## HfPd$_{4}$Zn$_{5}$ intermetallic (space group No. 123), (101) face, 12.1 Å thick layer
DFT (r2SCAN) results
work function: 4.27 eV

## TaCo$_{4}$Al$_{5}$ intermetallic (space group No. 123), (110) face, 4.0 Å thick layer
WC results
density of states within about 0.2 eV of the Fermi level: 1.067 states/eV per atom

## MgGa$_{2}$O$_{4}$ (magnesium gallium oxide) (space group No. 160)
EV93 results
mean electronic relative permittivity: 3.596
long-wavelength refractive index (mean over directions): 1.896
birefringence (extraordinary less ordinary index): -0.038
observed: MgGa2O4 (spinel, Fd-3m): refractive index 1.88 (single crystal, at 600 nm, ellipsometry)

## Li$_{2}$H$_{6}$PtO$_{6}$ (space group No. 147), Pb at the Li position, 1 of 6 replaced
DFT (LDA) results
remark: doubtful: the moment doesn't fit the electron count, so bands are partly filled on this k-mesh
calculated widest gap near the Fermi level: 1.453 eV
calculated gap between filled and empty levels: 0.000 eV

## V$_{5}$S$_{8}$ (vanadium sulfide) (space group No. 12), Sc at the vanadium position (site 1 of 3), 1 of 10 replaced
PBEsol+DMFT results
largest lasting moment of a d shell in the paramagnet: 2.031 μB
largest instantaneous moment of a d shell: 2.446 μB

## SrSnS$_{3}$ (strontium tin sulfide) (space group No. 148), (11-20) face, 6.8 Å thick layer
r2SCAN+rVV10 results
electron affinity: 4.40 eV

## Al$_{3}$B$_{2}$P$_{3}$As$_{2}$ (space group No. 160), neutral Al vacancy (next to 4 P), pure-element reservoirs, 70-atom supercell
DFT (PBEsol) results
remark: doubtful
defect formation energy: 2.73 eV

## TiS$_{3}$ (titanium sulfide) (space group No. 11)
r2SCAN+D3(BJ) results
volume: 18.4 Å³ per atom
observed: volume 18.12 Å³/atom (293 K, diffraction)

## Ni7Cu3 (space group C2/m)
DFT (PBEsol) results
volume: 10.6 Å³ per atom

## CaPb4Te2Se3 (space group Cm)
hybrid DFT (HSE06) results
energy of formation: -0.83 eV per atom

## Ca$_{2}$RhAl$_{3}$ intermetallic (space group No. 166)
hybrid DFT (HSE06) results
density of states within about 0.4 eV of the Fermi level: 0.400 states/eV per atom

## monoclinic ordered In0.25Ga0.25Al0.5N (space group #12)
HISS results
calculated band gap: 4.06 eV

## InCrO$_{2}$ (indium chromium oxide) (space group No. 166), (11-20) face, 9.0 Å thick layer
DFT (r2SCAN) results
ionization potential: 3.91 eV

## Sc$_{8}$CN$_{3}$S$_{3}$ (space group No. 166), neutral S vacancy, pure-element reservoirs, 30-atom supercell
DFT (r2SCAN) results
defect formation energy: 4.41 eV

## L12 Rh$_{3}$Ti, Al at the Ti position, 1 of 8 replaced
hybrid DFT (HSE06) results
remark: doubtful: it includes the strain energy of another functional's geometry
substitution energy: 0.63 eV

## AgZnIn intermetallic (space group No. 156), neutral In antisite on the Zn site, pure-element reservoirs, 27-atom supercell
DFT (r2SCAN) results
remark: doubtful
defect formation energy: -0.13 eV